Calculated properties

K2SnO2 (P212121) was studied in DFT-r2SCAN, where its calculated band gap equals 2.67 eV. DyPaO₄ (I4₁/a) was studied in DFT-r2SCAN (remark: 4f levels left out), where its calculated band gap equals 3.46 eV. 4H-SiC (P6₃mc) was studied in r²SCAN+rVV10, where its calculated band gap equals 2.58 eV. In the lab, it shows a band gap of 3.23 eV (4H, indirect). Cs₃Rb₂AgP₂ (P6₃/mmc) was studied in DFT-HSE06, where its calculated band gap equals 0.87 eV. Within DFT-HSE06, InTi₈Sn₇F₄₈ (P4/mmm) is found to have a calculated band gap of 1.92 eV. Within r²SCAN+rVV10, Rb₂Sr₂Ca₅ (Cmcm) is found to have a calculated band gap of 0.00 eV. YCuOBr₂ (Cmme) was studied in DFT-r2SCAN, where its calculated band gap equals 2.66 eV. Within HSE06 with spin-orbit coupling, KHg2I (Cmcm) is found to have a calculated band gap of 0.49 eV. Within DFT-HSE06, Sn5O6 (P21/c) is found to have a calculated band gap of 2.12 eV. Within DFT-HSE06, KCuZrTe₃ (Cmcm) is found to have a calculated band gap of 0.17 eV. Within DFT-r2SCAN, W₃Rh₂SiC (Fd3̄m) is found to have a calculated band gap of 0.00 eV. MgAl2SnN4 (P-421c) was studied in DFT-r2SCAN, where its calculated band gap equals 2.29 eV. ordered CuGa₀.₇₅Al₀.₂₅Te₂ (C2) was studied in DFT-HSE06, where its calculated band gap equals 1.46 eV. In experiments on CuGa0.75Al0.25Te2 (alloy, I-42d), the band gap is 1.34 eV (nanostructure). Within r²SCAN+rVV10, Hg₈AlSi₂AsTe₁₆ (P4̄) is found to have a calculated band gap of 0.00 eV. Within r²SCAN+rVV10, clathrate-I Ba₄Au₃Ge₂₀ is found to have a calculated band gap of 0.00 eV. Within DFT-HSE06, KAsO₃ (P1̄) is found to have a calculated band gap of 5.34 eV. ordered In₀.₁₂₅Ga₀.₈₇₅Sb (F4̄3m) was studied in DFT-HSE06, where its calculated band gap equals 0.62 eV. AgCuHgGeSe₄ (I4̄) was studied in HSE06+D3, where its calculated band gap equals 0.56 eV. Within DD-r²SCANH with spin-orbit coupling, NaBeAs (P4/nmm) is found to have a calculated band gap of 2.27 eV. Within DFT-HSE06, Ra₂CeOsO₆ (R3̄m) is found to have a calculated band gap of 1.21 eV. Within r²SCAN+rVV10, MoGa₃₁Sn₇Sb₁₆AsTe₈ (Cm) is found to have a calculated band gap of 0.05 eV. Within r²SCAN+rVV10, Ba2Sr(O2)3 (I4/mmm) is found to have a calculated band gap of 2.80 eV. Within DFT-HSE06, Mg₇HfSn₇GeF₄₈ (P1) is found to have a calculated band gap of 4.73 eV. scheelite-type HoAsO₄ was studied in DFT-HSE06 (remark: 4f levels left out), where its calculated band gap equals 6.10 eV.